CeIr2B2 (Fddd): calculated and measured properties

Volume. Calculations give 15.07 Å³/atom with GGA-PBE and 15.06 Å³/atom with r²SCAN. Measurements give 15.02 Å³/atom (diffraction).

Band gap. Calculations give 0.00 eV with GGA-PBE and 0.00 eV with r²SCAN. Measurements give 0 eV (a metal, no gap).